Compound & Symmetry & Functional & Remark & Result & measured \\
\hline
Mg2Hg2ZnTe5 & R3m & r2SCAN & - & V/N 26.8 A^3/atom & - \\
Bi2O2S & Pnnm & HSE06 & - & length of lattice vector a 3.905 Å; unit-cell parameter b 11.92 Å; c 3.833 Å; crystal density 8.972 g/cc; average nearest-neighbor distance 2.359 Å; distance from oxygen to the closest atom in its first coordination shell 2.201 Å & a = 3.874 Å (X-ray diffraction, on the paper's own axes) \\
ScPt2Cd & No. 123 & HSE06 & doubtful: it includes the strain energy of another functional's geometry & E_f -1.02 eV per atom & - \\
LiLuCl4 & No. 88 & r2SCAN & doubtful & hole conductivity effective mass (directional harmonic mean) 2.052 m0 & - \\